Re2SeTe3 (Imm2)
functional: rev-vdW-DF2
formation energy: 0.1 eV/atom

orthorhombic MoAg (No. 65)
functional: AM05
DOS within ~0.2 eV of E_F: 0.679 states/eV per atom
average band velocity magnitude at E_F: 5.753 10⁵ m/s

monoclinic ordered Hf0.25Zr0.75N (No. 12)
functional: r2SCAN meta-GGA
DOS within ~0.2 eV of E_F: 0.302 states/eV per atom

rhombohedral Mg4Cd4S5Se3 (No. 160)
functional: GGA-PBEsol
hole effective mass m_h* harmonically averaged over directions: 0.440 m_e

trigonal InAuCuSn (No. 156)
functional: GGA-PBEsol
DOS within ~0.2 eV of E_F: 0.327 states/eV per atom
average band velocity magnitude at E_F: 10.68 10⁵ m/s
direction-averaged ω_p: 7.346 eV
basal-plane Drude plasma energy ħω_p: 7.797 eV
Drude plasma energy ħω_p along the c axis: 6.349 eV
mean ρ_0 × λ over crystal directions: 10.52 10⁻¹⁶ Ω m²

hexagonal ordered NiP0.5As0.5 (No. 187), biaxial ε_∥ = +2%, (0001) plane
functional: BLYP
DOS within ~0.2 eV of E_F: 0.657 states/eV per atom
energy relative to the unstrained structure: 6.559 meV per atom
average of the two in-plane principal stresses (tension taken as positive): 3.529 GPa

Pb5S2Se2Te (I-4m2)
functional: PBE0
remark: doubtful: the cell's symmetry or starting geometry may have kept it from a lower structure
calculated direct gap E_g,dir: 1.619 eV

orthorhombic MoCoIr (No. 74)
functional: SevenNet-l3i5 (machine-learned potential)
formation energy: -0.1 eV/atom

wurtzite AlN (P63mc), +1% biaxial strain in the (0001) plane
functional: MEAM (force field)
energy relative to the unstrained structure: 2.216 meV per atom
average of the two in-plane principal stresses (tension taken as positive): 3.352 GPa

trigonal Sr2PbMgNb2O9 (No. 164), pressure: 20 GPa
functional: vdW-DF-cx
calculated direct gap E_g,dir: 3.211 eV

InP, biaxial ε_∥ = +2%, (001) plane
functional: SCAN
average volume per atom: 26 A^3/atom
experimental value: unstrained InP (F-43m): volume 25.03 Å³/atom (diffraction)

MoIrSe2Te2 (P2/m)
functional: MACE-MPA-0 (machine-learned potential)
incompressibility: 96 GPa

monoclinic SnGe3Se2Te2 (No. 6), (001) plane strained biaxially by -1.5%, remaining dimensions unchanged
functional: DFT-LDA
remark: doubtful: the gap is so narrow that the bands may be crossed or inverted
calculated VBM–CBM gap: 0.1 eV

cubic ordered K0.5Rb0.5Au (No. 225), biaxial ε_∥ = -1.6%, (001) plane
functional: GGA-PBE
remark: without LO-TO splitting
highest optical phonon frequency at Γ: 98 cm^-1

hexagonal FePt (No. 187)
functional: rVV10
DOS within ~0.2 eV of E_F: 0.896 states/eV per atom
average band velocity magnitude at E_F: 3.560 10⁵ m/s
spin polarization P close to the Fermi level: -56.89 %
maximum local spin moment: 2.858 μB
experimental value: FePt (CuAuI type, P4/mmm): ordered moment 2.8 μB (for Fe, 300 K, ordered, moment parallel to c, neutron diffraction)

B2 NiAl (Pm-3m)
functional: SevenNet-0 (machine-learned potential)
incompressibility: 172 GPa
experimental value: bulk modulus 158 GPa

cubic Ba3GeSe4 (No. 221)
functional: r2SCAN meta-GGA
remark: doubtful: it includes the strain energy of another functional's geometry
formation energy: -1.6 eV/atom

alpha-AgAlO2
functional: PET-OMat-S (machine-learned potential)
average volume per atom: 11 A^3/atom
experimental value: AgAlO2 (P63/mmc): volume 11.09 Å³/atom (diffraction)

orthorhombic ordered Hf0.5Ti0.5Ge (No. 51), biaxial ε_∥ = -1.5%, (001) plane
functional: GGA-PBE
a-axis length: 7.502 Å
unit cell dimension b: 3.776 Å
unit-cell parameter c: 4.904 Å
theoretical density: 8.883 g/cm³
average nearest-neighbor distance: 2.662 Å
smallest first-neighbour distance of hafnium: 2.662 Å

cubic AlB3P4 (No. 215), [111] axis strained uniaxially by +1.5%
functional: GGA-PBEsol
average volume per atom: 14 A^3/atom

VWS2Se2, 2D slab, using the NbWS2Se2 cell parameters
functional: GGA-PBEsol
remark: doubtful
vacuum work function: 5.8 eV

tetragonal SbGaN2 (No. 115)
functional: GGA-PBE
average volume per atom: 15 A^3/atom

trigonal ordered W0.5Mo0.5N (No. 164), pressure: 4 GPa
functional: GGA-PBE
a-axis length: 2.843 Å
unit-cell parameter c: 5.734 Å
theoretical density: 12.74 g/cm³
average nearest-neighbor distance: 2.176 Å
smallest first-neighbour distance of molybdenum: 2.185 Å
maximum distance from Mo to its first-shell neighbors: 2.185 Å

hexagonal MgTiInC (No. 187), using the MgZrInC cell parameters
functional: GGA-PBEsol
DOS within ~0.2 eV of E_F: 0.362 states/eV per atom

cubic PbS (No. 225), using the PbSe cell parameters
functional: GGA-PBE
incompressibility: 33 GPa
experimental value: unstrained PbS (Fm-3m): bulk modulus 62 GPa (298 K, adiabatic)

tetragonal ordered Ti0.25Zr0.75O2 (No. 115)
functional: MACE-MPA-0 (machine-learned potential)
formation energy: -3.3 eV/atom

B2 CoGa (Pm-3m), -3% biaxial strain in the (001) plane
functional: r2SCAN meta-GGA
remark: doubtful: differences from other cells or methods may come from unequal k-meshes, smearings or other settings; without LO-TO splitting
highest optical phonon frequency at Γ: 258 cm^-1

monoclinic As2Se3 (No. 12), using the As2Te3 cell parameters
functional: r2SCAN+D3(BJ)
remark: without LO-TO splitting
highest optical phonon frequency at Γ: 253 cm^-1

B3 BeS, [001] axis strained uniaxially by -3%
functional: PET-OMAD-S (machine-learned potential)
average volume per atom: 14 A^3/atom

trigonal GaAlCO (No. 156)
functional: GGA-PBEsol
average volume per atom: 12 A^3/atom

monoclinic Co3Pd2Ni3 (No. 6)
functional: EAM (force field)
remark: without LO-TO splitting
highest optical phonon frequency at Γ: 288 cm^-1

La2ScAlO6 (I4/m), +1.6% biaxial strain in the (001) plane
functional: GGA-PBEsol
average volume per atom: 12 A^3/atom